First-principles data

ScAlO3 in R3m, +1% uniaxial strain along [11-20]
functional: PBEsol
volume per atom: 10.4 A^3/atom
measured: unstrained ScAlO3 (Pnma): volume 9.30 Å³/atom (283 K, diffraction)

intermetallic Ba3Al2In2 in Immm
functional: r2SCAN
near-Fermi-level density of states (DOS, window half-width ≈ 0.2 eV): 0.945 states/eV per atom